First-principles data

formula, symmetry, system, theory, remark, ω_max(Γ) [cm⁻¹], lab value
InGaSeTe, P3m1, -, PET-MAD-S 1.6 (machine-learned potential), without LO-TO splitting, 158, -
γ-vanadium dihydride, Fm-3m, -, CHGNet 0.3.0 (machine-learned potential), without LO-TO splitting, 944, -
Al4AsSb3, I-42m, +2.4% biaxial strain in the (001) plane, PBEsol, without LO-TO splitting, 333, -
SrMg2CO, P3m1, -, PBEsol, without LO-TO splitting, 500, -
TaNb5As2P4, Imm2, -, SevenNet-l3i5 (machine-learned potential), without LO-TO splitting, 344, -
HfSSe, P3m1, -, rVV10, without LO-TO splitting, 290, -
CdPbS2, P4/mmm, at 2 GPa, PET-MAD-S 1.6 (machine-learned potential), without LO-TO splitting, 178, -
AgPdAl2, Fm-3m, on the lattice of LiPdAl2, PET-OMAD-S (machine-learned potential), without LO-TO splitting, 291, -
SbAl3P3As, Pmm2, -, MACE-MPA-0 (machine-learned potential), without LO-TO splitting, 399, -
fluorite-type cobalt disilicide, -, at 3 GPa, PBEsol, without LO-TO splitting, 354, -
β-lead dioxide, P42/mnm, -1% uniaxial strain along [001], PW91, without LO-TO splitting, 574, unstrained PbO2 (P42/mnm): highest zone-centre phonon = 653 cm⁻¹ (Raman)
Mg3SbBi, P3m1, -0.8% biaxial strain in the (0001) plane, r²SCAN, without LO-TO splitting, 249, -